When Ga6P2NAs3 (P31m, trigonal) is calculated with PBE+D3, the volume is 20.2 A^3/atom. In the lab, Sn (Fd-3m) shows a volume of 34.19 Å³/atom (diffraction). We ran PBE on α-Sn and found that its volume is 36.8 A^3/atom. In experiments on TiO2 (P42/mnm), the volume is 10.38 Å³/atom (diffraction). We ran r2SCAN on TiO2 (P42/nmc, tetragonal) and found that its volume is 9.8 A^3/atom. We ran r2SCAN on Nb4As3N (C2, monoclinic) and found that its volume is 16.1 A^3/atom. As measured, NaCl (Fm-3m) has a volume of 22.43 Å³/atom (298 K, diffraction). We ran TPSS on halite (NaCl) and found that its volume is 22.9 A^3/atom. When In2Ga3AlSb5As (Cm, monoclinic) is calculated with r2SCAN, the volume is 29.9 A^3/atom. When Ag2GeO3 (Pmmn) is calculated with r2SCAN, the volume is 13.7 A^3/atom. When Cr2VAs2I2 (C2/m, monoclinic) is calculated with PBEsol, the volume is 22.4 A^3/atom.